{"compound": "BaCaSb", "space_group": "P-62m", "method": "r²SCAN+rVV10", "crystal density [g/cm3]": 4.55, "energy relative to the most stable decomposition products [meV atom⁻¹]": 96, "cohesive energy of the solid [eV per atom]": 3.47, "D(EF) [per eV per atom]": 0.29}
{"compound": "V3W2Os3", "space_group": "Pm", "method": "DFT (r2SCAN)", "formation energy per atom [eV per atom]": -0.20}
{"compound": "Nd₂O₂S", "space_group": "P-3m1", "method": "DFT-PBE", "formation energy per atom [eV per atom]": -3.04, "experimental value": "formation enthalpy = -1734 kJ/mol (powder, average of compiled experimental values)"}
{"compound": "Cs₂FeInF₆", "space_group": "Fm-3m", "method": "DFT (r2SCAN)", "maximum local magnetic moment [Bohr magnetons]": 4.00, "μ_0M_s [T]": 0.00, "energy by which FM order is favored over the best competing order [meV per magnetic atom]": -10}
{"compound": "TiNiSi", "space_group": "P-62m", "system": "compare: structure", "method": "DFT-PBEsol", "V0 (PBEsol) [Å3/atom]": 12.79, "E_f (PBEsol) [eV per atom]": -0.872, "maximum local magnetic moment (PBEsol) [Bohr magnetons]": 0.00, "experimental value": "TiNiSi (Pnma): volume = 13.19 Å³/atom (diffraction)"}
{"compound": "K₄CuO₄", "space_group": "Cm", "method": "DFT (r2SCAN)", "cell volume per atom [Å3/atom]": 17.7}
{"compound": "NiGaF₆", "space_group": "P312", "method": "r²SCAN+U", "magnetic moment per atom [μB/atom]": 0.00}
{"compound": "Na₂Pd₂Sn", "space_group": "R-3m", "method": "DFT (r2SCAN)", "calculated band gap [eV]": 0.00}
{"compound": "Cs₂ZrF₆", "space_group": "P6₃mc", "method": "DFT (r2SCAN)", "magnetic moment per atom [μB/atom]": 0.00}
{"compound": "cubic perovskite SrFeO₃", "method": "DFT (r2SCAN)", "crystal density [g/cm3]": 5.66, "energy relative to the most stable decomposition products [meV atom⁻¹]": -18, "cohesive energy of the solid [eV per atom]": 5.28, "D(EF) [per eV per atom]": 0.17, "experimental value": "density = 5.488 g/cm³ (perovskite, from unit-cell volume)"}
{"compound": "SrNd₂Te₄", "space_group": "I-42d", "method": "DFT-PBE", "remark": "4f moments left out", "magnetic moment per atom [μB/atom]": 0.00}
{"compound": "Ag3SbS4", "space_group": "I-42m", "system": "ion: Ag, by: vacancy, directions: 1", "method": "a learned potential (on structures that it relaxed and DFT didn't)", "Ag vacancy migration barrier from a machine-learned potential [eV]": 0.42}
{"compound": "Sr2PCl", "space_group": "C2/m", "method": "DFT (r2SCAN)", "formation energy per atom [eV per atom]": -1.96}
{"compound": "LaMoO₃", "space_group": "Pnma", "method": "DFT (r2SCAN)", "magnetic moment per atom [μB/atom]": 0.00}
{"compound": "RbScBr₃", "space_group": "P6₃/mmc", "method": "r²SCAN+rVV10", "maximum local magnetic moment [Bohr magnetons]": 0.33, "μ_0M_s [T]": 0.00, "unsigned degree of spin polarisation at EF [%]": 0.0, "energy by which FM order is favored over the best competing order [meV per magnetic atom]": -4}
{"compound": "CsCuCl2", "space_group": "I-42d", "method": "DFT-PBE", "energy relative to the most stable decomposition products [meV atom⁻¹]": 48}
{"compound": "CuO", "space_group": "I4/mmm", "method": "DFT-PBE", "crystal density [g/cm3]": 5.67, "energy relative to the most stable decomposition products [meV atom⁻¹]": 156, "cohesive energy of the solid [eV per atom]": 3.74, "D(EF) [per eV per atom]": 0.39, "experimental value": "CuO (C2/c): cohesive energy = 744.8 kJ/mol (standard enthalpy of atomisation at 298 K); CuO (tenorite, C2/c): density = 6.4 g/cm³"}
{"compound": "Te₆BrCl₂", "space_group": "Cm", "method": "r²SCAN+rVV10", "cell volume per atom [Å3/atom]": 32.4}
{"compound": "Hg₃BeTe₂Cl₄", "space_group": "Cc", "method": "hybrid DFT (HSE06)", "calculated minimum vertical gap between the valence and conduction bands [eV]": 3.54}
{"compound": "Lu₃Os₇B₂", "space_group": "R-3m", "method": "DFT-PBE", "formation energy per atom [eV per atom]": -0.28}
{"compound": "MgScO(BO₃)", "space_group": "Cm", "method": "DFT-PBE", "cell volume per atom [Å3/atom]": 10.4}
{"compound": "Pd₄SbTe₇", "space_group": "P3m1", "method": "vdW-DF-cx", "magnetic moment per atom [μB/atom]": 0.00}
{"compound": "Fe2VO5F", "space_group": "Cc", "method": "a test of r²SCAN+U's magnetic order (no splitting calculated)", "mean AM spin splitting at the HSE06 level [eV]": 0.000}
{"compound": "TlOH·H₂O", "space_group": "Cmc2₁", "method": "optB86b-vdW", "crystal density [g/cm3]": 5.74, "energy relative to the most stable decomposition products [meV atom⁻¹]": -9}